ordered Ge<sub>0.5</sub>Si<sub>0.5</sub>As (#160) | DD-RSH-CAM with spin-orbit coupling | calculated electronic band gap: 0.65 eV
Cu2MgSiSe4 (Pmn21) | hybrid DFT (HSE06) | calculated electronic band gap: 2.11 eV
Ce2O2Se (Pnnm) | hybrid DFT (HSE06) | calculated electronic band gap: 2.56 eV
Th3P4-type As<sub>4</sub>Th<sub>3</sub> | hybrid DFT (HSE06) | calculated electronic band gap: 0.61 eV [experimental value: band gap 0.39 eV (experimental value quoted from Schoenes et al.)]
YCuZnAs2 (P3m1) | HSEsol | calculated electronic band gap: 0.42 eV
Cs5Ta4ReOF28 (P1) | hybrid DFT (HSE06) | calculated electronic band gap: 3.22 eV
ordered AgMg<sub>2.5</sub>Cd<sub>1.5</sub>I<sub>9</sub> (#150) | hybrid DFT (HSE06) | calculated electronic band gap: 2.88 eV
La4O4(Se2)(SeO3) (P-1) | hybrid DFT (HSE06) | calculated electronic band gap: 3.27 eV
O<sub>8</sub>Pd<sub>3</sub>Sn (#14) | DFT (r2SCAN) | calculated electronic band gap: 0.47 eV
B<sub>4</sub>S<sub>7</sub>Sn (#31) | DD-RSH-CAM with spin-orbit coupling | calculated electronic band gap: 3.16 eV
AsGd<sub>2</sub>O<sub>2</sub> (#64) | hybrid DFT (HSE06) | calculated electronic band gap: 1.20 eV
rhombohedral BiI<sub>3</sub> (#148) | G0W0 with spin-orbit coupling | calculated electronic band gap: 2.40 eV [experimental value: band gap 1.7 eV]
ordered Zr<sub>0.5</sub>Ti<sub>0.5</sub>O<sub>2</sub> (#7) | DD-r2SCANH with spin-orbit coupling | calculated electronic band gap: 5.00 eV [experimental value: Zr0.5Ti0.5O2 (alloy, Pbcn): band gap 3.65 eV (diffuse reflectance at room temperature)]
Be<sub>4</sub>FeGe (#216) | DFT (r2SCAN) | calculated electronic band gap: 0.00 eV
Ge2Po3 (R-3m) | DFT (r2SCAN) | calculated electronic band gap: 0.00 eV
Ta2Ru4ZnSn (R-3m) | hybrid DFT (HSE06) | calculated electronic band gap: 0.36 eV